GaAlO3 (space group R3c), -1% biaxial strain in the (0001) plane by PET-OMat-S (machine-learned potential) → E_strained − E_unstrained 2.808 meV per atom, mean in-plane normal stress in the tension-positive convention -4.860 GPa
WVO4 (space group Cmmm), ferromagnetic (110) planes stacked antiferromagnetically by DFT-PBE → ρ 7.660 g/cm^3, average nearest-neighbor distance 1.967 angstrom
TaNb3N4 (space group C2), C2 order with 44% unlike pairs by PET-OMat-S (machine-learned potential) → volume 11.1 Å³ per atom
pyrochlore silver tantalate, biaxially strained by -2.4% in the (110) plane by MACE-MPA-0 (machine-learned potential) → volume 14.3 Å³ per atom; vs measured: unstrained AgTaO3 (R3c): volume 12.10 Å³/atom (diffraction)
Fe2Pt3Ni3 (space group Pmm2), +0.8% biaxial strain in the (001) plane by SCAN → electronic density of states near the Fermi level (within about 0.2 eV) 0.523 states/eV per atom, spin polarisation in the vicinity of the Fermi level -45.72 %, largest on-site spin moment 3.383 Bohr magnetons
SiGe (space group Pmm2), +0.8% biaxial strain in the (001) plane by GFN1-xTB (tight binding) (remark: without LO-TO splitting) → top zone-centre optical mode 397 cm^-1; vs measured: Si0.5Ge0.5 (diamond-type random alloy, Fd-3m): highest zone-centre phonon 490 cm⁻¹ (film, 300 K, Raman scattering)
Lu2CoGe4 (space group Cmcm) by DFT-PBE → a-axis lattice constant 3.951 angstrom, lattice parameter b 34.12 angstrom, lattice constant c 3.894 angstrom
ordered In0.75Al0.25P0.75Sb0.25 (space group Pmm2) by BLYP → volume 29.2 Å³ per atom
c-sodium thioantimonate, -1% uniaxial deformation along [111] by rev-vdW-DF2 (remark: doubtful: the differences between the cells may be largely numerical noise or rounding) → E_strained − E_unstrained -0.036 meV per atom, uniaxial stress (tension positive) -0.573 GPa
magnesium selenate (space group Cmcm), cell parameters taken from MnSeO4 by PBE+U → computed E_gap 3.04 eV
K2La2SiC3O12 (space group Pm), ε_biax = +2.25% in the (001) plane, all other strains zero by DFT-PBEsol (remark: doubtful) → directionally averaged hole effective mass (harmonic mean) 2.463 m_0
Pd4Ni3 (space group R-3m), +3% biaxial strain in the (0001) plane by MEAM (force field) → volume 13.8 Å³ per atom